Calculated properties

Compound, Symmetry, System, Theory, Remark, Average volume per atom [Å^3/atom], observed
Cu2CdSnO4, C2/m, +2% biaxial strain in the (001) plane, PBEsol+U, -, 14.1, -
orthorhombic Nb3VO8, Cmmm, uniaxially strained by -1% along [010], DFT (r2SCAN), not the ground state, 11.4, -
monoclinic SiO2, Cc, -, PBEsol+D3(BJ), -, 13.1, volume = 14.74 Å³/atom (diffraction)
monoclinic PdIrSi2, P21/m, -, DFT-PBE, -, 14.9, -
orthorhombic TiTa2NbC4, Cmmm, (001) in-plane biaxial strain of +1.6%, DFT-PBE, -, 11.2, -
tetragonal AgSn, P4/mmm, -, PET-MAD-S 1.6 (machine-learned potential), -, 21.6, -
monoclinic ordered PtNiSi0.5Ge1.5, Pm, (001) in-plane biaxial strain of +2%, MACE-MPA-0 (machine-learned potential), -, 15.1, -
rhombohedral ordered In0.75Ga0.25Sb0.25As0.75, R3m, -, r2SCAN+D3(BJ), -, 28.2, -
Si5Ge7N16, P1, -, PET-OMAD-S (machine-learned potential), -, 11.6, -
rhombohedral LiScS2, R-3m, -, DFT (r2SCAN), -, 17.9, -
trigonal MgAl2CGe, P3m1, -, DFT-PBE, -, 15.8, -
triclinic ordered ZrBr2.5Cl1.5, P1, (010) in-plane biaxial strain of -2.4%, PBE+D3(BJ), -, 29.7, -
monoclinic WTaS2Se2, Pm, -, r2SCAN+D3(BJ), -, 20.0, -
tetragonal RbAu4In2, I4/mcm, -, DFT-PBEsol, -, 23.0, "volume = 23.06 Å³/atom (293 K, diffraction)"
tetragonal TmZrSb, I4/mmm, uniaxially strained by +3.6% along [110], PET-OMat-S (machine-learned potential), -, 25.3, -
Ba2ScNbSe6, Fm-3m, -, DFT-PBEsol, -, 26.7, -
monoclinic YInN2, C2/m, ordered variant in C2/m, PET-OMat-S (machine-learned potential), -, 14.0, -
α-MoB, -, (110) in-plane biaxial strain of -2.4%, PET-OMAD-S (machine-learned potential), -, 9.8, unstrained MoB (I41/amd): volume = 10.23 Å³/atom (diffraction)
tetragonal ScTaO4, P-4m2, -, DFT-PBEsol, -, 10.4, -
rhombohedral V2CO, R-3m, (0001) in-plane biaxial strain of -1.5%, DFT-PBEsol, -, 8.8, -
trigonal VCr7N8, P3m1, -, DFT-PBEsol, -, 7.9, -
MnFeNi2, Pmmm, -, MEAM (force field), not the ground state, 11.6, -
monoclinic ordered NiGe0.5Si0.5, P21/m, (001) in-plane biaxial strain of -2.4%, MACE-MPA-0 (machine-learned potential), -, 12.6, -
orthorhombic CsSrBr3, Pnma, -, DFT-PBEsol, -, 37.5, -
FePtNi6, P4/mmm, -0.75% uniaxial strain along [001], DFT-PBE, -, 11.6, -
face-centered cubic Ru, -, -, DFT-PBE, -, 13.8, Ru (P63/mmc): volume = 13.57 Å³/atom (diffraction)
diamond-cubic Ge, Fd-3m, -, SevenNet-l3i5 (machine-learned potential), -, 23.8, "volume = 22.63 Å³/atom (298 K, diffraction)"
4H-SiC, P63mc, (0001) in-plane biaxial strain of +1.5%, non-SCC DFTB (tight binding), -, 10.8, unstrained SiC (R3m): volume = 10.33 Å³/atom (diffraction)
HfZrS4, R-3m, -, PET-OMat-S (machine-learned potential), -, 19.3, -
trigonal Ta2Si3C5, P3m1, uniaxially strained by +0.75% along [0001], DFT-PBE, -, 12.1, -
tetragonal RuNiGeSi, P4mm, -, MACE-MPA-0 (machine-learned potential), -, 12.7, -
MgPd3, Cmmm, -2.4% uniaxial strain along [001], MACE-MPA-0 (machine-learned potential), -, 15.7, -